Simulation summary

transition-state theory on ωB97M(2)//PBE0-D3(BJ) gives the gas-phase reaction V(NEt2)4 + H2O → V(NEt2)3(OH) + HNEt2 (remark: not checked against measurements; the barrier from the reactants' complex may be much higher) a log10 of the effective first-order rate constant in s⁻¹ for 100 Pa of coreactant at 200 °C of -1.6, a log10 of the effective first-order rate constant in s⁻¹ for 100 Pa of coreactant at 300 °C of -1.0 and a log10 of the effective first-order rate constant in s⁻¹ for 100 Pa of coreactant at 400 °C of -0.6.

r2SCAN-D4//ωB97X-D3(BJ) gives gaseous Sn(iPr)(NMe2)3 (name: tris(dimethylamido)(isopropyl)tin) (remark: not checked against measurements) a vertical IE of 6.78 eV, an AIE of 6.58 eV, an adiabatic electron affinity EA_ad of 0.33 eV and a vertical detachment energy of the anion of 1.17 eV.

LAK on r2SCAN geometries predicts that a Ga atom (bonded to 5 O; to 4 O without the defect; 2.50 Å from the defect) at interstitial H (charge -1; as a hydroxyl; nearest metals Zn at 2.3 Å, Zn at 2.3 Å, Ga at 2.5 Å, Ga at 2.8 Å and In at 3.0 Å) in In-Ga-Zn oxide (amorphous, 1:1:2 metal atomic ratio) (remark: such values missed their lab check; a learned potential made the glass; metals trap two of the electrons, and in HSE06 such forms are almost never as stable as charge +1) has a C_Q (e²qQ/h) of ⁷¹Ga of -10.2 MHz.

DFT-r2SCAN predicts that Ga- and F-doped o-Hf0.5Zr0.5O2 (Pca2₁), Ga on 6.25% of cation sites and F on 3.12% of anion sites (fully relaxed, one Hf15Zr15Ga2O62F2 special quasirandom structure (SQS), single-domain, x_1 along the long axis and x_3 along P, with P referenced to fluorite) (remark: not checked against measurements) has a d33 piezoelectric coefficient of -1.6 pm/V, a d31 piezoelectric coefficient of -6.4 pm/V, a d32 piezoelectric coefficient of -2.0 pm/V, a d15 piezoelectric coefficient of -7.2 pm/V, a d24 piezoelectric coefficient of 9.0 pm/V and an effective thin-film piezoelectric constant d33,f, clamped in plane, along c of -3.75 pm/V.

DFT-r2SCAN gives a Ga atom (bonded to 4 O at 1.82 to 1.88 Å) in In-Ga-Zn oxide (amorphous, 1:3:2 metal atomic ratio) (pristine, quenched model 1) (remark: such values missed their lab check; a learned potential made the glass; the sign means little, as η is near 1) a C_Q (e²qQ/h) of ⁷¹Ga of -14.6 MHz and a η (EFG) of 0.90.

r2SCAN on r2SCAN+rVV10 geometries gives the adsorbed product of the step O-H* + Mo(NtBu)2(NMe2)2 → O-Mo(NtBu)(NHtBu)(NMe2)2* on (101) surface of α-cristobalite SiO2 with a single-silanol density of 4.9 nm⁻² (adsorbate coverage of 0.61 per nm²) (remark: the product may have lower forms) an adsorption-induced vacuum level shift ΔE_vac (relative to the surface without adsorbate) of -1.12 eV.

ωB97M-V/SMD//B3LYP-D4 predicts that the aqueous cleavage of the Si-Si bond of Si(SiH3)2(OH)-SiH3 (a cluster model of silicon) by OH⁻ (1 further explicit water, etchant at 1 mol/L, associative path) (remark: this method missed its lab check; with so few waters the separated reactants lie too high, so the etchant seems too reactive) has a Gibbs free energy change from the separated reactants to the product complex at 25 °C of -111.4 kJ mol⁻¹.

transition-state theory on HSE06-D3(BJ)//r2SCAN+rVV10 predicts that the reaction HfCp2Cl2 → Hf(C5H5)2Cl* + Cl* (HfCp2Cl2 = dichlorobis(cyclopentadienyl)hafnium) on hydroxylated monoclinic ZrO2 (-111) surface with a bridging OH density of 4.5 nm⁻² (supercell area 1.33 nm², p_gas = 10 Pa) (remark: r2SCAN+rVV10 missed its lab check on sticking probabilities; includes a rearrangement of the surface) has a k_B T² d ln k/dT for the reaction from the adsorbed state at 250 °C of 0.18 eV, a base-10 logarithm of the unimolecular rate constant from the adsorbed state in s⁻¹ at 250 °C of 10.6 and a log10(forward TOF / s⁻¹) at 250 °C, without the back reaction of 4.1.

DFT-PBEsol gives SrTiO3 (perovskite, 8 f.u. cell, 2 La in place of Sr, 2 Ga in place of Ti) (one quasirandom supercell, relaxed to zero stress, Cm, pseudocubic axes chosen so that a ≤ b ≤ c) (remark: the same calculation in PBEsol on the r2SCAN+rVV10 structure missed its lab check) a clamped-ion permittivity ε_∞,a of 5.81, a b-axis optical permittivity of 5.78 and an ε_∞ along c of 5.78.

HSE06 on r2SCAN+rVV10 geometries gives polar orthorhombic (Pca21) HfO2 with Si on 3.12% of the cation sites and uncompensated vacancies on 1.56% of the O sites (stress-free, one quasi-random Hf31SiO63 cell, uniform polarization reversal with the polar and spacer layers swapping roles) (remark: not checked against measurements; may be too low, as this method's own top may lie elsewhere; another path to the same state is lower) an energy barrier to polarisation reversal, ΔE_b of 50.6 meV per formula unit.

transition-state theory with Eckart tunneling on PW6B95-D3(BJ)//ωB97X-D3(BJ) gives the gas-phase reaction Si(CH3)3(NHSi(CH3)3) + SiCl(OSiH3)3 → SiCl(CH3)3 + Si(CH3)3(NHSi(OSiH3)3) (second reactant: a molecular model of a chloride; surface modeled: silica) (remark: not checked against measurements; part of the path wasn't followed, so the barrier may be higher) a log₁₀ of the second-order rate constant (cm³ molecule⁻¹ s⁻¹) in the infinite-pressure limit at 100 °C of -28.8, a log₁₀ of the second-order rate constant (cm³ molecule⁻¹ s⁻¹) in the infinite-pressure limit at 200 °C of -26.7, a log₁₀ of the second-order rate constant (cm³ molecule⁻¹ s⁻¹) in the infinite-pressure limit at 300 °C of -25.4 and a log₁₀ of the second-order rate constant (cm³ molecule⁻¹ s⁻¹) in the infinite-pressure limit at 400 °C of -24.3.

DFT-PBEsol predicts that the band of the scissor of SiH2 bonded to C and Ge (one mode per cell) at the reacting site after the step SiH3CH3(g) → SiH2CH3* + H* (at the two atoms of one dimer (bare Si and bare Ge)) on adsorbate-free Si(001)-(2x1) (in-plane cell area of 2.4 nm²) (remark: not checked against measurements; the product may have lower forms; rough, from few k-points) has an in-plane infrared intensity I_x + I_y per cell of 82 km/mol.

PBE0-D3(BJ)/SMD//B3LYP-D4 with no outer waters predicts that the ligand substitution [Fe(H2O)6]²⁺ + C2H8N2 ⇄ [Fe(C2H8N2)(H2O)4]²⁺ + 2 H2O in aqueous medium (ligand, in any protonation state: ethylenediamine) (remark: the same calculation in ωB97M-V/SMD missed its lab check; the method's mean absolute error on like measurements is 8.8 log units) has a binding constant expressed as log10 K at 25 °C of 11.4.

DFT-r2SCAN gives interfacial O in the Cu(111)/Al2O3(0001) coincidence interface (alpha polymorph of Al2O3, Al-terminated) (interfacial solute density of one atom per 0.72 nm², 13:4 surface cells in coincidence at 13.9°, Al2O3 side strained by -4.2% and -4.2%) (remark: not checked against measurements; an idealized interface, with no sites tried inside the Al2O3; the cell's two interfaces act on each other across the thin layer) a minimum segregation energy over all sites, relative to an interstitial site in bulk Cu (negative if bound) of -2.83 eV.

PBE0-D3(BJ)/SMD//B3LYP-D4 predicts that acid hydrolysis of the Si–N bond in the silicon nitride cluster model Si(NH2)F2-NHSiH3 by H3O⁺ in aqueous solution (extra explicit waters: 3, etchant: 1 M, mechanism: associative) (remark: this method missed its lab check; in ωB97M-V/SMD it lies below a neighboring minimum, so is no barrier from that side) has a Gibbs free energy of the second transition state (H transfer) relative to the separated reactants at 25 °C of -13.0 kJ mol⁻¹.

Experiment gives VNi2 (Immm) a = 2.559, b = 3.549, c = 7.641 Å (diffraction, on the paper's own axes). DFT-PBEsol gives Pt2Mo-type VNi2 [Immm] (axes a < b < c) a unit cell dimension a of 2.496 Å, a b of 3.521 Å and a lattice parameter c of 7.505 Å.

r2SCAN+rVV10 predicts that the reaction Si-N + HBr → Si-Br + H-N of one molecule with one Si-N bond in amorphous silicon nitride with 20 at.% incorporated H (SiN:H, simulated as Si44N62H26) (at one 1.74 Å bond picked for a low transition state, with the attacked Si bonded to 4 N, and the leaving N to 1 H and 2 Si at angles of 115° and 124° to the bond, before the molecule comes) (remark: the glass is a bond-switching model) has a partial charge of the attacked silicon from Bader analysis of 3.06 e and a leaving N Bader charge of -1.96 e.

r2SCAN with HSE06 band edges gives the point defect Pt_Ge in zincblende GeSi (optimal growth conditions for doping, Pt at -1.38 eV and Ge at 0 eV on a chemical-potential scale where the pure elements are 0) (remark: the defect may not keep this charge in a larger cell; not checked against measurements) a ΔE_f(q = +2) with the Fermi energy at the VBM of 1.72 eV.

DFT-r2SCAN gives an O atom (bonded to 2 Ga and 1 Zn; 3.38 Å from the defect) at an O vacancy holding one H (charge +1; as H on metal; the missing O was bonded to 4 Zn; nearest metals Zn at 1.8 Å, Zn at 2.0 Å, Zn at 2.5 Å, Zn at 3.0 Å and Ga at 3.0 Å) in a-GaZnO (Ga:Zn = 1:2) (remark: such values missed their lab check; a learned potential made the glass) a ¹⁷O quadrupole coupling constant (C_Q) of 4.95 MHz and a η (EFG) of 0.78.

ωB97M-V/SMD//B3LYP-D4 gives HCl attack on a Ga(OH)2(H2O)-OGa(OH)2(H2O) cluster representing Ga2O3 with Ga–O bond rupture in aqueous medium (extra explicit H2O: 3, etchant: 1 mol/L, preassociated, pathway: metal binds incoming ligand first) (remark: this method missed its lab check; includes the metal's uptake of water; the metal may hold too few waters; forms with a further bridge, which can be much lower, were left out) a relative electronic energy of the pre-reactive complex (separated reactants set to zero) of -106.3 kJ mol⁻¹, an E_el(TS1, Ga-Cl formation) − E_el(separated reactants) of -93.1 kJ mol⁻¹, an electronic energy change from separated reactants to the intermediate in which the metal has gained a ligand other than water and the bond is still intact of -119.6 kJ mol⁻¹, a ΔE(TS2, Ga–O cleavage) relative to separated reactants of -94.7 kJ mol⁻¹ and an electronic energy change from the isolated reactants to the product complex of -108.2 kJ mol⁻¹.

HSE06 on r2SCAN geometries predicts that an In atom (bonded to 6 O; 2.75 Å from the defect) at interstitial H (charge +1; as a hydroxyl; nearest metals Ga at 2.4 Å, Ga at 2.6 Å, In at 2.7 Å, Ga at 2.9 Å and Ga at 3.6 Å) in amorphous In-Ga oxide (In:Ga = 1:5) (remark: such values missed their lab check, which had only other elements; a learned potential made the glass; the sign means little, as η is near 1) has a C_Q(¹¹⁵In) of -221 MHz.

r2SCAN+rVV10 gives a free-standing (011) film of 8 cation layers cut from polar orthorhombic (Pca21) Hf0.5Zr0.5O2 (polar axis c, Hf and Zr in alternate planes, with 2 × (F⁻ added on the positive face and O replaced by F on the negative face) per 37 Å² cell, faces named by its polarization as cut) (remark: not checked against measurements; the film left that phase as it relaxed, and what it became depends on the search) an average bond length of 2-fold coordinated F at the positive polar surface of 2.21 Å, a mean net Bader charge of F coordinated to 2 metal atoms at the positive polar face of -0.78 e, an average bond length of 3-fold coordinated O at the positive polar surface of 2.11 Å and a mean net Bader charge of O coordinated to 3 metal atoms at the positive polar face of -1.29 e.

PBEsol on rescaled r2SCAN geometries gives a suspended (110)-oriented film, 0.76 nm in thickness, of copper (Cu) [Fm-3m] (slab of 6 atomic layers, ordered O adlayer (5.5 atoms/nm²) on the top surface, 300 K, transport along [1-10]) (remark: not checked against measurements) a conductance per unit width in the ballistic limit (Fermi energy shifted by -0.2 eV) of 5.39 G₀/nm, a conductance per unit width in the ballistic limit (Fermi energy shifted by -0.1 eV) of 7.08 G₀/nm, a conductance per unit width in the ballistic limit (Fermi energy shifted by +0.1 eV) of 6.48 G₀/nm and a conductance per unit width in the ballistic limit (Fermi energy shifted by +0.2 eV) of 6.64 G₀/nm.

HISS predicts that H interstitial near the amorphous ZrO2/amorphous Al2O3 interface (2.8 Å from interface 1 in a-ZrO2, bonded to 1 O for q = +1 and to 2 Zr for q = -1) (remark: one site in one model; its depth differs with its charge; the same calculation in HSE06 missed its lab check) has a (+1/-1) charge transition level above the a-ZrO2 VBM of 4.55 eV.